Simulation summary

Within DFT (PBE), β-Co (remark: doubtful) is found to have a DOS near E_F (about ±0.4 eV) of 2.245 states/eV per atom.

B4 MgO ([1-100], [0001] shear strain component = +1.8%) was studied in DFT-LDA, where its hole effective mass (harmonic mean over directions) equals 1.002 m0.

orthorhombic TiTaNbRu3 in No. 25 (biaxially strained by -1.5% in the (001) plane) was studied in PET-OMAD-S (machine-learned potential), where its energy difference ΔE with respect to the unstrained lattice equals 3.330 meV/atom and its average of the two in-plane principal stresses (tension taken as positive) equals -2.740 GPa.

cubic Fe9Co7 in No. 221 was studied in DFT (PBE), where its atomic volume equals 11.5 Å³/atom.

Measurements on unstrained LaNi2P2 (I4/mmm) find a volume of 15.47 Å³/atom (diffraction). Within PET-MAD-S 1.6 (machine-learned potential), tetragonal LaNi2P2 in No. 139 (uniaxial strain ε = -2% along [110]) (remark: doubtful: it relaxed to a cell whose proportions differ from the given one's by over 8%) is found to have an atomic volume of 15.7 Å³/atom.

Within rev-vdW-DF2, hexagonal B2NP in No. 187 (remark: without LO-TO splitting) is found to have a top zone-centre optical mode of 1332 cm-1.

Within DFT (PBEsol), rhombohedral Cs2SnBr3I3 in No. 160 (biaxially strained by +1% in the (11-20) plane) is found to have an electron effective mass m* of 0.23 m0.

Within DFT (PBE), monoclinic Sn2GeSi7 in No. 8 (biaxially strained by +1% in the (010) plane) (remark: doubtful: the gap is so narrow that the bands may be inverted) is found to have a hole effective mass (harmonic mean over directions) of 0.144 m0.